Q: What does DFT (PBE) give for the neutral Al vacancy (V_Al) in In3AlO6 (space group No. 146) (40-site supercell)?
A: The mean outward relaxation of the nearest neighbours around the defect is 0.236 Å and the largest host-atom relaxation distance is 0.262 Å.

Q: What does r2SCAN meta-GGA give for a neutral Al-on-Nb antisite in AlNbO4 (space group I-4m2) (30-atom cell)?
A: The mean outward relaxation of the nearest neighbours around the defect is -0.020 Å and the largest host-atom relaxation distance is 0.098 Å.

Task: estimate the DFT-LDA result for the (100) surface of FeB-type TiSi (space group Pnma) (13.1 Å film) (remark: doubtful: it includes the strain energy of another functional's geometry).
Answer: E_surf 2.62 J/m²

Q: What does r2SCAN meta-GGA give for a (11-20) slab of CaAlAs (space group No. 156) (5.9 Å thick film) (remark: doubtful: it includes the strain energy of another functional's geometry)?
A: The E_surf is 0.72 J/m².

In the lab, Cd2V2O7 (P-1) shows a volume of 12.79 Å³/atom (296 K, diffraction).
Q: What does r2SCAN meta-GGA give for Cd2V2O7 (space group C2/m)?
A: The cell volume per atom is 14.1 Å³/atom.

Q: What does DFT (PBE) give for a neutral Mg self-interstitial (Mg_i) in MgZnGe2O6 (space group No. 146) (40-atom supercell, referenced to the pure elements) (remark: doubtful: it includes the strain energy of another functional's geometry)?
A: The formation enthalpy is 2.50 eV.

Task: estimate the DFT (PBEsol) result for a sheet of BiSbTe3.
Answer: electron affinity (EA) 4.37 eV

Task: estimate the RPBE result for GeCSi6 (space group R3).
Answer: cell volume per atom 16.4 Å³/atom